B2 ZrCo
functional: r²SCAN
normalized first moment of the occupied Zr 4d projected density of states about EF: -2.42 eV
normalized first moment of the occupied Co 3d projected density of states about EF: -2.47 eV

CoRh6Pt (P4/mmm, No. 123)
functional: r²SCAN + SOC
MAE per unit volume: -0.18 MJ/m³
E_MAE: -0.12 meV per magnetic atom

zircon-type ScVO4 (I41/amd, No. 141), Zr replacing Sc, in the growth that favours it most
functional: r²SCAN with HSE06 band edges
remark: further charges may be stable
defect formation energy at the valence band maximum (q = 0): 0.53 eV

LaNb2Ir2 (I4/mmm, No. 139)
functional: r²SCAN
EFG Vzz (Ir): -22.1 ×10²¹ V/m²
Ir quadrupolar asymmetry parameter ηQ: 0.00
absolute value of the nuclear quadrupole coupling constant of iridium: 435 MHz
highest nuclear quadrupole resonance frequency of iridium: 218 MHz

Ni6RuPt (P4/mmm, No. 123)
functional: r²SCAN + SOC
MAE per unit volume: 3.40 MJ/m³
E_MAE: 0.29 meV per magnetic atom
μ₀H_K: 9.4 T
dimensionless magnetic hardness (κ): 2.27
theoretical limit of the magnetic energy product (BH)_max: 165 kJ/m³

NiAu2InO6 (C2/c, No. 15)
functional: r²SCAN+U
absolute value of the nuclear quadrupole coupling constant of gold: 119 MHz
highest nuclear quadrupole resonance frequency of gold: 67.0 MHz

La3Au2Ga4 (C2/m, No. 12), 197Au Mössbauer spectroscopy
functional: r²SCAN
quadrupole splitting ΔEQ of Au: 4.89 mm/s
EFG Vzz (Au): 46.0 ×10²¹ V/m²
Au quadrupolar asymmetry parameter ηQ: 0.11

hcp Tm (P63/mmc)
functional: PBE0
remark: 4f moments left out
total magnetic moment per atom: 0.68 μB per atom
lab value: saturation moment per atom = 7.12 μB (observed saturation moment)

MnRhPdIn (I-4m2, No. 119)
functional: r²SCAN + SOC
MAE per unit volume: 0.38 MJ/m³
E_MAE: 0.15 meV per magnetic atom

B2 TiCo (Pm-3m, No. 221)
functional: r²SCANh
formation energy per atom: -0.44 eV per atom
lab value: formation enthalpy = -82.6 kJ/mol (298 K, direct synthesis calorimetry)

AlPSe4 (P-42c, No. 112), n-type conduction
functional: HSE06 + SOC
Seebeck coefficient at 600 K and a carrier concentration of 1e+18 cm⁻³: -558 μV/K
Seebeck coefficient at 600 K and a carrier concentration of 1e+19 cm⁻³: -361 μV/K
Seebeck coefficient at 600 K and a carrier concentration of 1e+20 cm⁻³: -176 μV/K
Seebeck coefficient at 600 K and a carrier concentration of 1e+21 cm⁻³: -46 μV/K

Y4IrAg (F-43m, No. 216), 193Ir Mössbauer spectroscopy
functional: r²SCAN
quadrupole splitting ΔEQ of Ir: 3.88 mm/s
EFG Vzz (Ir): 25.2 ×10²¹ V/m²
Ir quadrupolar asymmetry parameter ηQ: 0.00

Ti2CrB6 (P6/mmm, No. 191)
functional: r²SCAN + SOC
MAE per unit volume: -0.11 MJ/m³
E_MAE: -0.053 meV per magnetic atom

Sr3AlGe2 (Pnma, No. 62)
functional: r²SCAN
calculated band gap: 0.00 eV

ScTi2 (Cmcm, No. 63)
functional: r²SCAN
remark: The state that began with all its spins parallel has moments of quite other sizes and reversed spins on Ti2, and lies 18 meV per spin above this order in r2SCAN, which is far less than spins in those directions do in the model. So its spins don't follow the model, and none of these values can be relied on
magnetic transition temperature from mean-field theory (MFT): 635 K
width of the magnon spectrum: 420 meV
spin-wave velocity vsw (maximum): 160 km/s

alpha-PbO (P4/nmm), V on Pb's site, in the growth that favours it most
functional: r²SCAN+rVV10 with HSE06 band edges
remark: further charges may be stable
defect formation energy at the valence band maximum (q = +3): 0.90 eV
defect formation energy at the valence band maximum (q = +2): 0.21 eV

Cu3TiO4 (C2/m)
functional: r²SCAN+U
energy separation to the next valence band of the same spin: 0.00 eV

MnAsS (Pmn21, No. 31)
functional: r²SCAN
Weiss constant θ: 374 K

ordered CdTe0.2Se0.8 (P3m1, No. 156), n-type conduction
functional: HSE06 + SOC
maximum PF/τ at 300 K: 1.3 ×10¹⁰ W/(m K² s)
maximum PF/τ at 600 K: 2.9 ×10¹⁰ W/(m K² s)
maximum PF/τ at 900 K: 5.1 ×10¹⁰ W/(m K² s)

Cd2Fe3O8 (C2, No. 5)
functional: r²SCAN
Weiss constant θ: -380 K

Pd9AuIn2 (P4/mmm, No. 123)
functional: r²SCAN
EFG Vzz (Au): 1.27 ×10²¹ V/m²
Au quadrupolar asymmetry parameter ηQ: 0.00
absolute value of the nuclear quadrupole coupling constant of gold: 16.9 MHz
highest nuclear quadrupole resonance frequency of gold: 8.43 MHz

BaSn2O3 (C2/c, No. 15), Sb replacing Sn, in the growth that favours it most
functional: r²SCAN with HSE06 band edges
remark: further charges may be stable
defect formation energy at the valence band maximum (q = +1): -0.14 eV

YbAgAuSi2 (I-4m2)
functional: r²SCAN
Si quadrupolar asymmetry parameter ηQ: 0.50

Sr2MgIrO6 (Fm-3m)
functional: r²SCAN + SOC
iridium orbital moment m_orb for S ∥ c: -0.029 μ_B
oxygen orbital moment m_orb for S ∥ c: 0.011 μ_B
mL(Ir) with spins along the a direction: -0.023 μ_B
mL(O) with spins along the a direction: 0.010 μ_B

Mn3Pd3Au2 (Cmmm, No. 65)
functional: r²SCAN + SOC
MAE per unit volume: 0.20 MJ/m³
E_MAE: 0.050 meV per magnetic atom
μ₀H_K: 1.0 T
dimensionless magnetic hardness (κ): 1.05
theoretical limit of the magnetic energy product (BH)_max: 44 kJ/m³

Y5AuSn3 (P63/mcm, No. 193), 197Au Mössbauer spectroscopy
functional: r²SCAN
quadrupole splitting ΔEQ of Au: -1.71 mm/s
EFG Vzz (Au): -16.1 ×10²¹ V/m²
Au quadrupolar asymmetry parameter ηQ: 0.00

ordered PbZr0.8Ti0.2O3 (Cm, No. 8), n-type conduction
functional: r²SCAN + SOC
Seebeck coefficient at 600 K and a carrier concentration of 1e+18 cm⁻³: -617 μV/K
Seebeck coefficient at 600 K and a carrier concentration of 1e+19 cm⁻³: -420 μV/K
Seebeck coefficient at 600 K and a carrier concentration of 1e+20 cm⁻³: -232 μV/K
Seebeck coefficient at 600 K and a carrier concentration of 1e+21 cm⁻³: -82 μV/K

amorphous scandium-oxygen (40 at.% Sc and 60 at.% O), Cu in an interstitial position, mean over sites
functional: HSE06
remark: this method failed its lab check; a learned potential made the glass
(3+/1+) thermodynamic transition level above the valence band edge: 1.61 eV
(3+/1+) thermodynamic transition level below the conduction band edge: 3.87 eV

HfNi5 (F-43m, No. 216), neutral Hf monovacancy, Hf-rich
functional: r²SCAN
remark: ends as Ni on Hf's site beside a vacancy of Ni
ΔM_net: 3.5 μ_B

AgCrSe2 (R3m)
functional: r²SCAN + SOC
silver orbital moment m_orb for S ∥ c: 0.002 μ_B
chromium orbital moment m_orb for S ∥ c: -0.001 μ_B
mL(Ag) with spins along the a direction: 0.002 μ_B
mL(Cr) with spins along the a direction: -0.005 μ_B

VW2Se4S2 (P3m1)
functional: r²SCAN + SOC
MAE per unit volume: -0.10 MJ/m³
E_MAE: -0.11 meV per magnetic atom

FrCuMnF6 (P-1)
functional: r²SCAN+U
hole effective mass along a direction 9° from [10−1]: 11 m_e
effective mass of holes at 16° to the ac-plane normal: 40 m_e
hole effective mass along a direction 19° from [101]: 48 m_e